Computed values

compound & symmetry & method & remark & compression modulus [GPa] & observed \\
\hline
Cd5S4Te & R3m & PET-MAD-S 1.6 (machine-learned potential) & - & 55 & - \\
trigonal ordered LiBa$_{0.5}$Ca$_{0.5}$P & P$\bar{3}$m1 & LDA & - & 52 & - \\
L12 Al$_{3}$Sc & - & r²SCAN & - & 94 & bulk modulus = 91.5 GPa (L12 ordered cubic, 298 K) \\
rhombohedral Be$_{2}$FrBO$_{3}$F$_{2}$ & R32 & PET-MAD-S 1.6+D3(BJ) (machine-learned potential) & - & 66 & - \\
hexagonal Ni$_{2}$Mo & P6/mmm & EAM (force field) & - & 130 & - \\
orthorhombic ordered WSi$_{1.75}$Ge$_{0.25}$ & Imm2 & PBEsol & - & 227 & - \\
orthorhombic Ga$_{3}$CdRh$_{2}$ & Fmmm & PBEsol & - & 125 & - \\
Mg2NbZn3 & P4/mmm & PBEsol & - & 82 & - \\
NiPt5Co2 & I4/mmm & EAM (force field) & - & 252 & - \\
hexagonal AgRbTe & P6$_{3}$/mmc & GAM & - & 19 & - \\
orthorhombic AgSrO$_{2}$ & Cmmm & PBEsol & - & 95 & - \\
rhombohedral AgAuNiSr & R3m & PBEsol & - & 57 & - \\
Na3Au3H4F2 & Cm & r²SCAN & - & 26 & - \\
rhombohedral Cd$_{2}$SrTeO$_{6}$ & R$\bar{3}$ & HSE06 & - & 121 & - \\
V2Ru & I4/mmm & PBEsol & - & 257 & - \\
InAlB2Sb4 & Pmm2 & PET-OMat-S (machine-learned potential) & - & 61 & - \\
MgSeO4 & Pmn21 & PBEsol & - & 71 & - \\
hexagonal AlWB$_{4}$ & P6/mmm & MACE-MPA-0 (machine-learned potential) & - & 326 & - \\
Nb5Al3 & Cmmm & PBEsol & - & 160 & - \\
monoclinic MoTi$_{4}$ & C2/m & PBEsol & - & 132 & - \\
tetragonal ScY$_{4}$ & I4/m & PET-MAD-S 1.6 (machine-learned potential) & - & 37 & - \\
Al3 As1 Bi3 In1 & Pmm2 & SevenNet-l3i5 (machine-learned potential) & - & 40 & - \\
rhombohedral HgCs$_{4}$P$_{2}$ & R$\bar{3}$m & PET-OMAD-S (machine-learned potential) & - & 15 & - \\
Ir2MgAl & P4/mmm & HSE03 & - & 197 & - \\
SrGeS2 & Pm & PET-OMat-S (machine-learned potential) & - & 42 & - \\
monoclinic BiNa$_{3}$Sb$_{2}$Te$_{6}$ & C2/m & PET-MAD-S 1.6 (machine-learned potential) & - & 29 & - \\
orthorhombic GaHf$_{2}$P & Cmcm & PBEsol & - & 141 & - \\
monoclinic Au$_{4}$Nb & C2/m & PBEsol & - & 190 & - \\
hexagonal In$_{2}$Pt$_{3}$Sr & P6/mmm & PET-MAD-S 1.6 (machine-learned potential) & - & 111 & - \\
tetragonal TiCdBaSe$_{4}$ & P4/nbm & SevenNet-0 (machine-learned potential) & - & 19 & - \\
CaBi2ZrO6 & R3 & MACE-MPA-0 (machine-learned potential) & - & 73 & - \\
MoCuFeAl & P4mm & SevenNet-0 (machine-learned potential) & doubtful: it relaxed to a cell whose proportions differ from the given one's by over 8% & 189 & - \\